DFT results

Formula; Space group; System; Method; Remark; Computed bandgap [eV]; experimental value
Tl2CdPbBr6; R3; lattice parameters set to Tl2SrPbBr6 values; GGA-PBEsol; -; 2.14; -
Pd4Sn; Cmmm; -; GGA-PBEsol; -; 0.00; -
In3AlAs4; Pmm2; -; HSE; -; 0.91; -
Hf6SeS5; P-62m; -; HSE; -; 0.00; -
NaBeAs; P4/nmm; -; HSE; -; 2.00; -
NiRhF6; R-3; -; HSE; -; 2.02; -
niobium gallium carbide MAX phase; -; (0001) in-plane biaxial strain of -1.5%; HISS; -; 0.00; -
InGaO3; R32; -; vdW-DF; -; 1.84; InGaO3 (β-Ga2O3 type, C2/m): band gap 3.3 eV (approximate)
Au3Zn; P6_3/mmc; -; vdW-DF-cx; -; 0.00; -
LiInSSe; I2_12_12_1; -3% uniaxial deformation along [100]; HISS; -; 3.24; -
LiLaSe2; R-3m; -; HSE; -; 2.47; -
cadmium cyanamide; R-3m; -; HSE; -; 0.00; -
hexagonal lanthanum oxide; -; -; WC; -; 3.77; band gap 5.5 eV (optical edge)
AlB2N3; Imm2; (010) in-plane biaxial strain of -1%; TASK; -; 4.21; -
Pt2SeS; Fmmm; -; optB88-vdW; -; 0.00; -
MoSnS4; I-4; -; evGW0@PBEsol; doubtful; 0.71; -
SrK2SiS3Se; P1; -; GGA-PBEsol; -; 2.77; -
MgBeGe2As4; I-4; -; HISS; -; 1.65; -
rhombohedral arsenic telluride; -; -3% uniaxial deformation along [0001]; LDA; doubtful: the gap is so narrow that the bands may be crossed or inverted; 0.04; unstrained As2Te3 (amorphous): optical gap 0.83 eV (300 K, liquid quenched)
Cu2TlAlSe4; I-4; -; LDA; -; 0.00; -
tetradymite-type Sb2SeTe2; -; +6.75% shear deformation between [1-100] and [0001]; LDA; -; 0.00; unstrained Sb2SeTe2 (R-3m): band gap 0.34 eV (296 K, optical transmission)
LaIrAs; I4_1md; (100) in-plane biaxial strain of -1%; r²SCAN; -; 0.00; unstrained LaIrAs (I41md): band gap 0 eV (a metal, no gap)
Ca2AlGaTa2O10; C2; -; r2SCAN+D3(BJ); -; 4.36; -
MgMoSe4; C2/c; (010) in-plane biaxial strain of -1.5%; rVV10; -; 0.00; -